Calculated properties

We ran r2SCAN meta-GGA on beta-SiZr and found that its calculated band gap Eg is 0.00 eV. When SiZr (phase not stated) is measured, the band gap is 0 eV (metallic, no gap).

When MoSSe in P3m1, no. 156 (-0.75% equibiaxial strain in (0001)) is calculated with HSE06@PBE, the calculated band gap Eg is 1.15 eV. In the lab, MoSSe (P3m1) shows an optical gap of 1.78 eV (film, 1 layer, 0 K, photoluminescence of the neutral exciton).

We ran revPBE on CuLaOSe in P4/nmm, no. 129 and found that its calculated band gap Eg is 1.76 eV. Experiment gives CuLaOSe (P4/nmm) a band gap of 2.8 eV (powder, diffuse reflectance absorption edge).

When an ultrathin sheet of Nb2SeTe3 is calculated with HSEsol, the calculated band gap Eg is 0.00 eV.

We ran HSE06 hybrid DFT on a sheet of ZnSnBr6 and found that its calculated band gap Eg is 3.21 eV.

When CaO6PbZr2 in Pmm2, no. 25 is calculated with HSE06@PBE, the calculated band gap Eg is 4.67 eV.

We ran HSEsol on ReTe4V in P-6m2, no. 187 (pressure: 0.5 GPa) and found that its calculated band gap Eg is 0.00 eV.

We ran r2SCAN meta-GGA on Ca2MnO8Ti2 in C2/m, no. 12 (+1% equibiaxial strain in (001)) (remark: doubtful: the k-points may have missed a band edge, or a crossing of bands) and found that its calculated band gap Eg is 2.62 eV.

When Mg2STe3Zn2 in Pm, no. 6 (+0.8% equibiaxial strain in (001)) is calculated with DFT (PBEsol), the calculated band gap Eg is 0.53 eV.

When HfZrO4 in Pc (+2% biaxial strain in the (100) plane) is calculated with GW (G₀W₀@PBE), the calculated band gap Eg is 5.31 eV.

We ran HSE06 hybrid DFT on Mg2SSe in P3m1 and found that its calculated band gap Eg is 3.76 eV.

We ran DFT (PBEsol) on CsBaI3 in Pnma (-0.75% uniaxial strain along [001]) and found that its calculated band gap Eg is 3.61 eV.